Calculated properties

formula	symmetry	theory	remark	energy of formation [eV per atom]	measured
Ag3Sb	Pmm2	AM05	doubtful: it includes the strain energy of another functional's geometry	0.1	formation enthalpy 0.841 kJ/mol (298.15 K, solid-state galvanic cell)
CuVOSe	Pmm2	GGA-PBEsol	-	-0.9	-
NaAg7O4	R-3m	GGA-PBEsol	-	-0.2	-
η-Cu2In	P63/mmc	GGA-PBEsol	-	0.1	formation enthalpy -24 kJ/mol, or -0.0829 eV/atom (η)